crystal; symmetry; case; functional; remark; result; experimental value
AlPO4; P21; -; SevenNet-0 (machine-learned potential); -; E_form -2.70 eV/atom; AlPO4 (hexagonal, P3121): formation enthalpy = -2.995 eV/atom (298.15 K)
Y4SiGeTe2; P2/m; -; MS-PBEl; -; average DOS within approximately ±0.4 eV of the Fermi level 0.195 states/eV per atom; -
SrCuSeF; P4/nmm; -; GW (G0W0@r²SCAN); -; theoretical direct band gap 2.429 eV; SrCuSeF (P4/nmm): band gap = 2.8 eV (film, UV-vis-NIR optical transmission)
Ir3Ni4; Imm2; -; HSE06; -; "average DOS within approximately ±0.2 eV of the Fermi level 0.464 states/eV per atom; spin polarization P close to the Fermi level -8.50 %; highest spin magnetic moment among all atomic sites 1.135 μ_B"; -
Ti2Nb3CrN6; P3m1; cell parameters taken from Hf2Nb3CrN6; PBEsol; -; "average DOS within approximately ±0.4 eV of the Fermi level 0.475 states/eV per atom; spin polarization P close to the Fermi level 3.82 %; highest spin magnetic moment among all atomic sites 2.195 μ_B"; -
Cu5Zn4Tl; P4/mmm; -; PET-OMAD-S (machine-learned potential); -; E_form 0.00 eV/atom; -
VMn2Si; P4/mmm; -; vdW-DF2; -; μ_orb of the most magnetic element 0.013 μ_B; -
CdSc4Sb4Se; R3m; -; PET-MAD-S 1.6 (machine-learned potential); -; "Hill-averaged shear modulus GH 7.80 GPa; Young's modulus E in the Hill approximation 22.17 GPa; stiffness matrix element C11 57.87 GPa; stiffness matrix element C12 39.03 GPa; stiffness matrix element C13 40.14 GPa; stiffness matrix element C33 66.65 GPa"; -
3R-TaS2; -; -; r²SCAN+D3(BJ); -; "a 3.321 Å; cell parameter along the c axis 18.31 Å; ρ 6.982 g/cc; mean nearest-neighbour distance 2.466 Å; shortest center-to-vertex distance in the S coordination polyhedron 2.466 Å; maximum distance from S to its first-shell neighbors 2.468 Å"; "a = 3.32, c = 17.9 Å (3R); TaS2 (hexagonal): density = 6.86 g/cm³ (298 K)"
BaBi2; P21/m; -; PBEsol; -; bulk modulus B0 31 GPa; -
Cr4ZrSe8; P-3m1; on the lattice of Cr4TiSe8; HSE06; -; net spin moment 0.90 Bohr magnetons per atom; -
K2TeI6; R-3; -; LDA; -; E_form -1.09 eV/atom; -
Sc3As2Se; P63/mmc; +1.5% uniaxial strain along [0001]; PBEsol; -; atomic volume 20.1 Å^3/atom; -
TiTa3C2; C2/m; -; r²SCAN; -; E_form -0.74 eV/atom; -
BaZnO2; P3121; -2.4% biaxial strain in (10-10), no Poisson relaxation; rigid-ion Morse (force field); -; "E_strain 10.80 meV atom⁻¹; average in-plane normal stress (+ tensile, − compressive) -4.443 GPa"; -
RuCo2GeSi2; Amm2; -; PBEsol; -; "spin polarization P close to the Fermi level -29.51 %; highest spin magnetic moment among all atomic sites 0.675 μ_B"; -
YPdAu4; F-43m; -; SG4; -; E_form -0.47 eV/atom; -
MoCo3SiGe3; P1; under 5 GPa pressure; r²SCAN; -; "a 4.628 Å; b-axis lattice constant 4.644 Å; cell parameter along the c axis 4.654 Å; ρ 8.613 g/cc; mean nearest-neighbour distance 2.342 Å; shortest center-to-vertex distance in the Mo coordination polyhedron 2.426 Å"; -
CaPd4In2Sn; R-3m; -; r²SCAN; -; "average DOS within approximately ±0.2 eV of the Fermi level 0.316 states/eV per atom; Hill-averaged shear modulus GH 28.33 GPa; Young's modulus E in the Hill approximation 77.81 GPa; stiffness matrix element C11 157.4 GPa; stiffness matrix element C12 82.62 GPa; stiffness matrix element C13 77.01 GPa"; -
CsCdAlP2; C2/m; -; WC; doubtful; hole conductivity effective mass (directional harmonic mean) 0.669 mₑ; -
Lu2Ir5B4; Fmmm; -; PBEsol; -; theoretical E_gap 0.00 eV; -
SrZn3Ga; I4mm; (110) plane strained biaxially by +1.5%; r²SCAN; -; "average DOS within approximately ±0.2 eV of the Fermi level 0.427 states/eV per atom; E_strain 2.473 meV atom⁻¹; average in-plane normal stress (+ tensile, − compressive) 1.453 GPa"; -
ZnN6; C2; under 4 GPa pressure; TPSSh; -; "photon energy at which the absorption coefficient reaches 10 μm⁻¹ 4.405 eV; R at 589 nm 12.68 %; index of refraction at 589 nm 2.106; extinction coefficient κ (λ = 589 nm) 0.000; index of refraction at 193 nm 2.791; extinction coefficient κ (λ = 193 nm) 1.878"; -
Sc3Zn4Si4; Immm; uniaxial ε_[010] = -3.6%, ε⊥ = 0; PBEsol; -; "average DOS within approximately ±0.4 eV of the Fermi level 0.416 states/eV per atom; E_strain 12.75 meV atom⁻¹; σ_uniaxial (tensile > 0) -7.176 GPa"; -